Simulation summary

Al1 Cl4 Hg3 (space group P-1) by r2SCAN+D4 → average volume per atom 28.6 Å^3/atom
Li2 Pd1 Tl1 (space group F-43m) by DFT (r2SCAN) → average volume per atom 16.6 Å^3/atom
Fe6 Hf1 Sc2 (space group Imma) by DFT (r2SCAN) → average volume per atom 14.5 Å^3/atom
Cs3 I1 Te1 (space group R-3) by DFT (PBE) → average volume per atom 70.4 Å^3/atom
B2 Be11 C4 Si1 (space group Pmmn) by r2SCAN+rVV10 → average volume per atom 7.3 Å^3/atom
Ge1 Ir1 (space group P63mc) by DFT (r2SCAN) → average volume per atom 15.8 Å^3/atom [experimental value: Ge1 Ir1 (Pnma): volume = 15.37 Å³/atom (diffraction)]
B2 F8 Li1 Na1 (space group C2/m) by DFT (PBE) → average volume per atom 12.3 Å^3/atom
Al1 Cu1 V1 (space group Imma) by DFT (r2SCAN) → average volume per atom 13.2 Å^3/atom
Mn4Co3Ir5Ga4 (space group P-43m) by DFT (r2SCAN) → average volume per atom 13.3 Å^3/atom
LiMnO2 (space group C2) by DFT (r2SCAN) → average volume per atom 8.8 Å^3/atom [experimental value: LiMnO2 (Pmmn): volume = 9.24 Å³/atom (diffraction)]
As2 F3 Mn2 Ta1 (space group Cm) by r2SCAN+rVV10 → average volume per atom 16.3 Å^3/atom
Ag1 Cs1 O2 (space group Cmcm) by r2SCAN+rVV10 → average volume per atom 23.2 Å^3/atom